DFT results

We ran PBE0 on NaB3O5 (P21/c) and found that its unit-cell edge length a is 9.100 Å, its lattice constant b is 11.043 Å, its unit-cell edge length c is 12.100 Å and its β is 90.97 °. When Cs2W3O9(TeO3) (P63) is calculated with r2SCANh, the formation energy is -2.16 eV/atom. When FeSi-type PdGa is calculated with vdW-DF2, the longitudinal velocity of sound is 3.24 km s⁻¹, the transverse elastic wave velocity is 1.74 km s⁻¹ and the θD is 222 K. When MAX-phase V2GeC is calculated with r2SCAN+D3, the C33 is 322 GPa, the C44 is 176 GPa and the C66 is 87.6 GPa. When hcp Tc (P63/mmc) is calculated with vdW-DF3-opt2, the unit-cell edge length a is 2.739 Å and the unit-cell edge length c is 4.380 Å. Experiment gives it a = 2.743, c = 4.4 Å (hexagonal). We ran PBE+D3 on filled skutterudite LaRu4P12 and found that its magnetization M is 0.00 μB per atom. When Heusler Pd2TiSn (Fm-3m) is calculated with MACE-MPA-0 (a learned potential that was trained on PBE), at its own relaxed structure and not DFT's, the volume is 16.9 Å^3/atom. When NaInTe2 (I4/mcm, tetragonal) (based on the r²SCAN-rVV10 crystal structure) is calculated with DD-r2SCANH with spin-orbit coupling, the theoretical band gap is 1.46 eV. We ran vdW-DF2 on TaMn2 Laves phase and found that its spin moment of tantalum is 0.03 μ_B and its spin moment of manganese is 1.08 μ_B. We ran HSE06+D3 on Ba2ZrS4 (I4/mmm) and found that its unit-cell edge length a is 4.905 Å and its unit-cell edge length c is 15.536 Å. Experimentally, it has a = 4.854, c = 15.911 Å (single crystal, 100 K, single-crystal X-ray diffraction). We ran AFQMC on Na2O2 (disodium peroxide) (P-62m, hexagonal) (r2SCAN-optimized structure) and found that its cohesion energy is 3.16 eV/atom. We ran HSEsol on La5Si3 (I4/mcm, tetragonal) and found that its formation energy is -0.70 eV/atom. We ran revTPSS on bcc Fe (Im-3m) and found that its spin moment of iron is 2.18 μ_B. In the lab, it shows an ordered moment of 2.2 μB (for Fe, neutron scattering). We ran HSEsol on γ-dinickel orthosilicate and found that its C33 is 398 GPa, its C44 is 111 GPa and its C66 is 111 GPa. In the lab, it shows a C44 of 106 GPa (single crystal, 293 K, Brillouin spectroscopy). When cubic trihafnium tetranitride (I-43d, cubic) is calculated with PBE0, the formation energy is -1.66 eV/atom. When langbeinite dithallium dicadmium sulfate is calculated with HSE06, the theoretical Eg (direct) is 6.07 eV. We ran PBE on Pb7O4(BO3)Br3 (C2/c, monoclinic) (remark: it relaxed far from the starting structure) and found that its formation energy is -1.30 eV/atom. We ran r2SCANh on SrAl2O4 (strontium monoaluminate) (P21, monoclinic) and found that its theoretical band gap is 5.79 eV. Measurements on it find an optical gap of 6.5 eV (onset of fundamental absorption in VUV spectra). We ran rev-vdW-DF2 on D03 triiron aluminide and found that its bulk modulus is 185 GPa. Experimentally, it has a bulk modulus of 136 GPa (298 K, isothermal). We ran LC-ωPBE on Rb2AgVS4 (Fddd, orthorhombic) (based on the r²SCAN-rVV10 crystal structure) and found that its theoretical Eg (direct) is 7.27 eV. When inyoite (CaB3O3(OH)5·4H2O) is calculated with optB86b-vdW (remark: it relaxed far from the starting structure), the volume is 8.2 Å^3/atom. When Ag2GeS3 (Cmc21, orthorhombic) is calculated with r2SCAN, the cohesion energy is 3.38 eV/atom. We ran SCAN on Bi2Hg3S2Cl8 (C2/m, monoclinic) and found that its unit-cell edge length a is 13.064 Å, its lattice constant b is 7.437 Å, its unit-cell edge length c is 9.361 Å and its β is 117.06 °. Experiment gives it a = 12.938, b = 7.383, c = 9.261 Å (on the paper's own axes). When rhombohedral tetraboron carbide is calculated with BLYP, the theoretical Eg (direct) is 1.71 eV. In the lab, B4C (R-3m) shows a band gap of 2.1 eV (rhombohedral, 298 K, listed as direct).